How well do first-principles methods describe YNb6Sn6 (P6/mmm)?

Lattice constant c. Calculations give 9.614 Å with PBE and 9.577 Å with r2SCAN. Experiment gives 9.5 Å (293 K, diffraction).

Lattice constant a. Calculations give 5.784 Å with r2SCAN and 5.795 Å with PBE. Experiment gives 5.75 Å (293 K, diffraction).

Volume. Calculations give 21.01 Å³/atom with PBEsol, 21.39 Å³/atom with r2SCAN, 20.8 Å³/atom with PET-OMAD-S (machine-learned potential) and 21.52 Å³/atom with PBE. Measurements give 20.92 Å³/atom (293 K, diffraction).